Computed values

rock-salt niobium carbide / PBEsol / elastic constant C44 170.8 GPa / Poisson's ratio (Hill average) 0.228 / longitudinal speed of sound in a polycrystal 8.755 km/s / transverse speed of sound in a polycrystal 5.195 km/s / elastic Debye temperature 770.4 K; vs experiment: C44 = 150 GPa (rock salt, single crystal), Poisson's ratio = 0.21 (fcc), Debye temperature = 740 K (NaCl type, from elastic constants)
delafossite copper aluminum oxide [R-3m], under an applied pressure of 2 GPa / PET-OMAD-S (machine-learned potential) / elastic constant C44 32.18 GPa / Poisson's ratio (Hill average) 0.320 / longitudinal speed of sound in a polycrystal 7.498 km/s / transverse speed of sound in a polycrystal 3.858 km/s / elastic Debye temperature 600.8 K
TiV2CN2 [P-6m2] / SevenNet-0 (machine-learned potential) / elastic constant C44 4.11 GPa / Poisson's ratio (Hill average) 0.421 / longitudinal speed of sound in a polycrystal 7.574 km/s / transverse speed of sound in a polycrystal 2.792 km/s / elastic Debye temperature 446.2 K
berndtite (tin disulfide) [P-3m1], -0.75% (0001) biaxial strain / PBE+D3(BJ) / elastic constant C44 10.61 GPa / energy relative to the unstrained cell 1.297 meV/atom / mean in-plane stress, positive in tension -1.135 GPa / Poisson's ratio (Hill average) 0.239
GaAlSb2 [P-4m2] / PET-OMAD-S (machine-learned potential) / elastic constant C44 36.45 GPa / Poisson's ratio (Hill average) 0.257 / Vickers hardness (empirical estimate) 4.203 GPa / longitudinal speed of sound in a polycrystal 4.170 km/s / transverse speed of sound in a polycrystal 2.384 km/s / elastic Debye temperature 257.2 K; vs experiment: Al0.5Ga0.5Sb (alloy, F-43m): Knoop hardness = 335 kgf/mm² (polycrystal)
NbMo2 [P-3m1] / PET-MAD-S 1.6 (machine-learned potential) / elastic constant C44 83.71 GPa / Poisson's ratio (Hill average) 0.300 / longitudinal speed of sound in a polycrystal 5.257 km/s / transverse speed of sound in a polycrystal 2.809 km/s / elastic Debye temperature 367.2 K
NaCl-type cesium hydride / PBEsol / elastic constant C44 5.41 GPa / Poisson's ratio (Hill average) 0.205 / longitudinal speed of sound in a polycrystal 2.366 km/s / transverse speed of sound in a polycrystal 1.442 km/s / elastic Debye temperature 151.5 K
rock-salt strontium sulfide / LDA / elastic constant C44 26.81 GPa / Poisson's ratio (Hill average) 0.239 / longitudinal speed of sound in a polycrystal 5.288 km/s / transverse speed of sound in a polycrystal 3.098 km/s / elastic Debye temperature 346.5 K
γ-titanium aluminide, under an applied pressure of 8 GPa / PET-OMAD-S (machine-learned potential) / elastic constant C44 132.4 GPa / Poisson's ratio (Hill average) 0.275 / longitudinal speed of sound in a polycrystal 7.426 km/s / transverse speed of sound in a polycrystal 4.136 km/s / elastic Debye temperature 558.8 K; vs experiment: TiAl (γ, P4/mmm) at ambient pressure: Poisson's ratio = 0.238
Ir3Cu [P-6m2] / PET-OMAD-S (machine-learned potential) / elastic constant C44 109.7 GPa / Poisson's ratio (Hill average) 0.287 / longitudinal speed of sound in a polycrystal 5.084 km/s / transverse speed of sound in a polycrystal 2.776 km/s / elastic Debye temperature 386.6 K
TaNb [P4/nmm] / PET-OMAD-S (machine-learned potential) / elastic constant C44 19.62 GPa / Poisson's ratio (Hill average) 0.434 / longitudinal speed of sound in a polycrystal 3.840 km/s / transverse speed of sound in a polycrystal 1.312 km/s / elastic Debye temperature 170.7 K; vs experiment: TaNb (alloy, Im-3m): Debye temperature = 239 K (calorimetric, T³ term of normal-state heat capacity)
RuTi [Pm-3m], constrained to the RuAl lattice / PBEsol / elastic constant C44 114.7 GPa / Drude plasma energy (mean over directions) 5.504 eV / resistivity times mean free path, ρλ (mean over directions) 12.68 10⁻¹⁶ Ω m² / Poisson's ratio (Hill average) 0.305 / longitudinal speed of sound in a polycrystal 7.274 km/s / transverse speed of sound in a polycrystal 3.850 km/s
ScAlP2 [P-4m2] / PET-MAD-S 1.6 (machine-learned potential) / elastic constant C44 12.03 GPa / Poisson's ratio (Hill average) 0.395 / longitudinal speed of sound in a polycrystal 6.422 km/s / transverse speed of sound in a polycrystal 2.677 km/s / elastic Debye temperature 315.5 K
zircon-type lutetium arsenate / PET-OMAD-S (machine-learned potential) / elastic constant C44 46.04 GPa / Poisson's ratio (Hill average) 0.298 / longitudinal speed of sound in a polycrystal 5.368 km/s / transverse speed of sound in a polycrystal 2.882 km/s / elastic Debye temperature 406.9 K
rutile osmium dioxide / PBEsol / elastic constant C44 103.3 GPa / Poisson's ratio (Hill average) 0.363
Hf2TiC2N [P-3m1] / SevenNet-l3i5 (machine-learned potential) / elastic constant C44 157.6 GPa / Poisson's ratio (Hill average) 0.239 / longitudinal speed of sound in a polycrystal 6.420 km/s / transverse speed of sound in a polycrystal 3.758 km/s / elastic Debye temperature 547.6 K
WV2Ru [Fm-3m] / PBEsol / elastic constant C44 104.2 GPa / Poisson's ratio (Hill average) 0.301 / longitudinal speed of sound in a polycrystal 6.121 km/s / transverse speed of sound in a polycrystal 3.268 km/s / elastic Debye temperature 455.0 K
high-pressure rhombohedral KO3Cl / PBEsol / elastic constant C44 12.93 GPa / highest zone-centre vibration of the computed cell 921.9 cm⁻¹ / Poisson's ratio (Hill average) 0.236 / longitudinal speed of sound in a polycrystal 3.526 km/s / transverse speed of sound in a polycrystal 2.073 km/s / elastic Debye temperature 270.3 K
TaRhCo2 [P4/mmm] / MACE-MPA-0 (machine-learned potential) / elastic constant C44 165.8 GPa / Poisson's ratio (Hill average) 0.286 / longitudinal speed of sound in a polycrystal 5.910 km/s / transverse speed of sound in a polycrystal 3.235 km/s / elastic Debye temperature 455.2 K
magnesium germanium nitride [R3m], +1.2% (0001) biaxial strain / PBEsol / elastic constant C44 54.73 GPa / energy relative to the unstrained cell 3.234 meV/atom / mean in-plane stress, positive in tension 3.766 GPa / Poisson's ratio (Hill average) 0.272 / longitudinal speed of sound in a polycrystal 7.170 km/s / transverse speed of sound in a polycrystal 4.012 km/s
body-centered cubic lithium / AM05 / elastic constant C44 10.83 GPa / Drude plasma energy (mean over directions) 6.671 eV / resistivity times mean free path, ρλ (mean over directions) 9.499 10⁻¹⁶ Ω m² / Poisson's ratio (Hill average) 0.358; vs experiment: C44 = 10.8 GPa (bcc, single crystal, 78 K, adiabatic), plasma energy = 6.4 eV (by fitting optical data), Poisson's ratio = 0.359 (bcc)
ScInN2 [P4/mmm] / PET-OMAD-S (machine-learned potential) / elastic constant C44 117.7 GPa / Poisson's ratio (Hill average) 0.236 / longitudinal speed of sound in a polycrystal 7.173 km/s / transverse speed of sound in a polycrystal 4.215 km/s / elastic Debye temperature 608.9 K
MoZr2C2N [P3m1] / PET-OMAD-S (machine-learned potential) / elastic constant C44 177.6 GPa / Poisson's ratio (Hill average) 0.258 / longitudinal speed of sound in a polycrystal 7.723 km/s / transverse speed of sound in a polycrystal 4.408 km/s / elastic Debye temperature 645.4 K
BaCd [Pm-3m] / PBEsol / elastic constant C44 20.25 GPa / Poisson's ratio (Hill average) 0.230 / longitudinal speed of sound in a polycrystal 2.802 km/s / transverse speed of sound in a polycrystal 1.659 km/s / elastic Debye temperature 166.2 K